r²SCAN+SOC gives IrBiTe (space group P213) a calculated band gap of 0.6 eV. rVV10 gives InPdU (space group P31m) a density of states within about 0.4 eV of the Fermi level of 1.758 states/eV per atom, a spin polarisation near the Fermi level of 65.71 % and a largest spin moment on one atom of 2.078 μB. Measurements on InPdU (P-62m) find an ordered moment of 1.5 μB (for U). PBEsol gives a neutral missing Ba atom (V(Ba)) (site 1 of 2) in AlRuBa2O6 (space group R-3m) (supercell of 40 atoms) (remark: not the ground state; doubtful) a largest spin moment on one atom of 1.365 μB. PBEsol gives a (001)-oriented GaIrSc surface (space group Pnma) (15.0 Å thick) a work function of 4.6 eV. r²SCAN gives a (001)-oriented Sn6Cu3Co surface (space group P21/c) (4.6 Å thick) a mean distance to the nearest neighbour of 2.524 Å, a distance between the film's outermost nuclei of 3.799 Å and a shortest distance between two atoms of 2.390 Å. HSE06 predicts that a neutral P vacancy in EuAgP (space group P63/mmc) (24-atom cell, from the pure elements) (remark: doubtful: it includes the strain energy of another functional's geometry) has a defect formation energy of 3.2 eV. PBEsol predicts that a Se-on-As substitution (Se(As)) (next to 3 Ga and 1 In) in Ga3InN2As2 (space group Pm) (substitution level 1/8) has a density of states within about 0.4 eV of the Fermi level of 0.095 states/eV per atom. r²SCAN gives a (110)-oriented AlIr2W surface (space group P4/mmm) (8.0 Å thick) a mean distance to the nearest neighbour of 2.559 Å, a distance between the film's outermost nuclei of 6.528 Å and a shortest distance between two atoms of 2.478 Å. PBEsol predicts that a (001)-oriented CoS2 surface (space group Pa-3) (8.1 Å thick) has a density of states within about 0.2 eV of the Fermi level of 0.494 states/eV per atom and a largest spin moment on one atom of 0.000 μB. optB86b-vdW gives a Re-on-Mo substitution (Re(Mo)) in MoVC (space group P3m1) (dopant: Re, 11.1%) a density of states within about 0.4 eV of the Fermi level of 0.515 states/eV per atom. HSE06 predicts that a (10-11) film of Au4InGa2 (about 11 Å thick (on the ordered crystal's own axes), with Sn for the outermost Ga) has a density of states within about 0.2 eV of the Fermi level of 0.312 states/eV per atom. LDA gives TaSi3Ge4 (space group P-43m) (remark: doubtful: it includes the strain energy of another functional's geometry) an energy of mixing from SiGe and TaGe in the F-43m structure of 141.0 meV/atom. LDA predicts that a Bi-on-Cd substitution (Bi(Cd)) in Zn2Hg2CdS5 (space group R3m) (substitution level 1/4) (remark: doubtful) has a substitution energy of 2.3 eV. optB88-vdW predicts that a Sn-on-Sb substitution (Sn(Sb)) (site 2 of 2) in AuSb4Te7 (space group P-3m1) (substitution level 1/12) (remark: doubtful: it includes the strain energy of another functional's geometry) has a substitution energy of -0.2 eV. r²SCAN predicts that a (001)-oriented InPd2 surface (space group Pnma) (4.1 Å thick) has a density of states within about 0.2 eV of the Fermi level of 0.510 states/eV per atom. r²SCAN gives a B-on-Si substitution (B(Si)) (next to 4 Si) in GeSi2 (space group Pmna) (substitution level 1/16) (remark: doubtful: the k-points may have missed a band edge, or a crossing of bands) a calculated widest gap near the Fermi level of 0.623 eV. r²SCAN gives V substituting for Fe (next to 4 Fe and 4 Ga) in D03 Fe3Ga (space group Fm-3m) (1 in 24) (remark: doubtful) a density of states within about 0.4 eV of the Fermi level of 0.709 states/eV per atom, a spin polarisation near the Fermi level of -53.64 %, a net spin moment of the cell of 56.93 μB and a largest spin moment on one atom of 2.756 μB. AM05 predicts that a (110)-oriented Hf6N5 surface (space group C2/m) (13.7 Å thick) (remark: doubtful: it includes the strain energy of another functional's geometry) has a surface energy of 2.6 J/m². HSE06 predicts that Zn2Hg2CdTe5 (space group R3m) has a calculated smallest direct gap of 0.854 eV. r²SCAN predicts that Ru3Nb (space group I4/mmm) has a volume of 15 Å³ per atom. r²SCAN gives Ba substituting for Sr in SrAgSi (space group P63/mmc) (1 in 8) a lattice constant a of 4.349 Å, a lattice constant c of 9.384 Å, a mean distance from the doped site to its 12 nearest neighbours of 3.476 Å and a change in volume per atom of 1.389 %. WC gives a neutral vanadium-on-Zn antisite defect in ZnV2N (space group R-3m) (supercell of 28 atoms) a density of states within about 0.4 eV of the Fermi level of 0.624 states/eV per atom. HSE06 gives a (010)-oriented In5Rh2Ba surface (space group Immm) (11.7 Å thick) a work function of 3.5 eV. r²SCAN predicts that BaMgSi (space group Pnma) (remark: doubtful) has a lattice constant c of 8.459 Å.